ZrTiSiGe [Pm], -1.6% uniaxial strain along [010] by GGA-PBEsol -> density of states within about 0.4 eV of the Fermi level 0.408 states/eV per atom, energy relative to the unstrained cell 2.418 meV/atom, uniaxial stress, positive in tension -2.887 GPa
CuAl₃ [Pm3̄m] by GGA-PBEsol -> lowest optical phonon at the zone centre (negative if imaginary) 113.6 cm⁻¹
Ag2IBr [Imma] by GGA-PBE -> formation energy -0.3 eV/atom
2H-NbSe2 [P63/mmc], -0.5% biaxial strain in the (0001) plane by r²SCAN+D3(BJ) -> lattice constant a 3.443 Å, lattice constant c 12.59 Å, density 6.446 g/cm³, mean distance to the nearest neighbour 2.592 Å, shortest distance from Se to its first shell of neighbours 2.592 Å, longest distance from Se to its first shell of neighbours 2.592 Å [observed: unstrained NbSe2 (P63/mmc): a = 3.44 Å; unstrained NbSe2 (hexagonal, P63/mmc): density = 6.3 g/cm³ (298 K)]
PbZn₅STe₅ [P3m1] by DFT-LDA -> volume 28 Å³/atom
ruthenium monosilicide [F4̄3m] by r²SCAN -> volume 18 Å³/atom
In₂Hf₂O₇ [C2/m] by r²SCAN -> calculated smallest direct gap 3.251 eV
Fe9Pt2Co [P4/mmm] by GGA-PBEsol -> density of states within about 0.4 eV of the Fermi level 0.805 states/eV per atom, spin polarisation near the Fermi level -44.44 %, largest spin moment on one atom 2.815 μB
SrSnSi₂ [P4/mmm], at 0.5 GPa by r²SCAN -> volume 23 Å³/atom
Hf₃NbO₈ [Pm3̄m] by GGA-PBEsol -> volume 10 Å³/atom
YGa₃Te₄ [I422] by r²SCAN+rVV10 -> density of states within about 0.2 eV of the Fermi level 0.344 states/eV per atom
HfTi₂VO₈ [Cmm2] by GGA-PBE -> largest spin moment on one atom 0.932 μB
Pt₃Fe [C2/m] by GGA-PBE -> density of states within about 0.2 eV of the Fermi level 1.092 states/eV per atom, mean Fermi velocity 3.375 10⁵ m/s, spin polarisation near the Fermi level -28.93 %, largest spin moment on one atom 3.120 μB [observed: Pt3Fe (Cu3Au type, Pm-3m): ordered moment = 3.3 μB (for Fe, 0 K, saturation moment)]
LiPb [Fd3̄m] by optB86b-vdW -> volume 25 Å³/atom [observed: LiPb (R-3m): volume = 22.21 Å³/atom (diffraction)]
lutetium disilicate [Fd3̄m], -1% uniaxial strain along [110] by MACE-MPA-0 (machine-learned potential) -> volume 10 Å³/atom [observed: unstrained Lu2Si2O7 (C2/m): volume = 12.51 Å³/atom (293 K, diffraction)]
ordered Hf₀.₇₅Zr₀.₂₅Se₂ [C2/m], +2% biaxial strain in the (100) plane by HSE -> calculated smallest direct gap 1.304 eV